DFT results

DFT-PBEsol predicts that ordered Mg₀.₄Cd₀.₆O (space group R3m) has an average volume per atom of 14.5 Å³ per atom.
DFT (LDA) gives Hf₂TiNb₃N₆ (space group P3m1) (+3% uniaxial strain along [11-20]) an average volume per atom of 10.5 Å³ per atom.
PET-MAD-S 1.6 (machine-learned potential) gives ordered Cd₀.₅Hg₀.₅Te (space group R3̄m) an average volume per atom of 28.4 Å³ per atom.
GFN1-xTB (tight binding) gives TiSi4C5 (space group R3m) (+1% biaxial strain in the (0001) plane) an average volume per atom of 11.5 Å³ per atom.
WC gives ordered K₀.₅Cs₀.₅Cl₀.₅I₀.₅ (space group P4/mmm) (at 0.5 GPa) an average volume per atom of 43.6 Å³ per atom.
rev-vdW-DF2 predicts that MgSn5O6 (space group P4mm) (remark: doubtful) has an average volume per atom of 17.9 Å³ per atom.
WC gives LaHg₂ (space group P6/mmm) an average volume per atom of 25.3 Å³ per atom. In experiments on it, the volume is 25.83 Å³/atom (diffraction).
DFT-PBEsol predicts that ordered Ge₀.₅Si₀.₅O₂ (space group P2₁2₁2) has an average volume per atom of 8.5 Å³ per atom.
rigid-ion Morse (force field) gives Zr2GeSiO8 (space group I-4) (-1.6% uniaxial strain along [100]) an average volume per atom of 10.2 Å³ per atom.
CHGNet 0.3.0 (machine-learned potential) predicts that VCrCN (space group R3m) (at 5 GPa) has an average volume per atom of 8.6 Å³ per atom.
MACE-MPA-0 (machine-learned potential) predicts that PbAl₂ZrO₆ (space group R32) has an average volume per atom of 10.9 Å³ per atom.
DFT-PBEsol gives In2Al2P3As (space group R3m) an average volume per atom of 23.4 Å³ per atom.
PET-MAD-S 1.6 (machine-learned potential) predicts that LiGaMo₂O₈ (space group P1̄) has an average volume per atom of 13.0 Å³ per atom. In the lab, LiGaMo2O8 (P-1) shows a volume of 12.93 Å³/atom (293 K, diffraction).
DFT-PBE predicts that cubic barium zirconate (+2.4% biaxial strain in the (110) plane) has an average volume per atom of 15.6 Å³ per atom. As measured, unstrained BaZrO3 (Pm-3m) has a volume of 14.73 Å³/atom (diffraction).
DFT-PBE gives Hf3GeO8 (space group Pmmm) an average volume per atom of 12.1 Å³ per atom.
DFT-PBEsol gives MgZnSSe (space group R3m) an average volume per atom of 22.5 Å³ per atom.
MACE-MPA-0 (machine-learned potential) gives MnAl₃O₆ (space group R3) an average volume per atom of 9.2 Å³ per atom.
DFT (r2SCAN) predicts that Mg₃Zn₃S₅Te (space group P3m1) has an average volume per atom of 22.6 Å³ per atom.
DFT-PBEsol gives copper disulfide (space group Pa3̄) (-1% uniaxial strain along [111]) an average volume per atom of 15.4 Å³ per atom. Experimentally, unstrained CuS2 (Pa-3) has a volume of 16.17 Å³/atom (diffraction).
MACE-MPA-0 (machine-learned potential) gives PbRuO₄ (space group P4̄2₁m) (-1% biaxial strain in the (100) plane) an average volume per atom of 12.9 Å³ per atom.
DFT-PBEsol predicts that ordered Cd₀.₆Zn₀.₄O (space group I4/mmm) has an average volume per atom of 11.8 Å³ per atom.
DFT-PBE predicts that Rb₄Au₇Sn₂ (space group R3̄m) (+2.25% biaxial strain in the (11-20) plane) has an average volume per atom of 32.4 Å³ per atom. Experiment gives unstrained Rb4Au7Sn2 (R-3m) a volume of 29.88 Å³/atom (diffraction).
PET-OMat-S (machine-learned potential) gives Fe2CoNi (space group Pmmm) an average volume per atom of 10.4 Å³ per atom.
MACE-MPA-0 (machine-learned potential) predicts that ordered AgAlSe₀.₅S₁.₅ (space group C2) (+3% biaxial strain in the (001) plane) has an average volume per atom of 23.2 Å³ per atom.
MACE-MPA-0 (machine-learned potential) predicts that TlSbGe2N4 (space group I-4) has an average volume per atom of 15.0 Å³ per atom.
rev-vdW-DF2 gives Ge2Al2Te5 (space group P-3m1) (at 1 GPa) an average volume per atom of 26.5 Å³ per atom.
MACE-MPA-0 (machine-learned potential) predicts that Ga₃AsSb₂ (space group Imm2) (+1.6% biaxial strain in the (001) plane) has an average volume per atom of 28.1 Å³ per atom.
DFT-PBEsol gives ZnB₂CSi (space group Pmn2₁) an average volume per atom of 12.4 Å³ per atom.
EAM (force field) predicts that PdFe2 (space group P63/mmc) has an average volume per atom of 13.1 Å³ per atom.
PET-OMAD-S (machine-learned potential) predicts that PtCuSn₂ (space group Pnnm) (+3% biaxial strain in the (001) plane) has an average volume per atom of 19.7 Å³ per atom.
DFT-PBEsol gives CaPbHf₂O₆ (space group Amm2) an average volume per atom of 13.4 Å³ per atom.
PET-MAD-S 1.6+D3(BJ) (machine-learned potential) gives ordered ZrBr₁.₅Cl₂.₅ (space group P1) (+1% biaxial strain in the (001) plane) an average volume per atom of 29.8 Å³ per atom.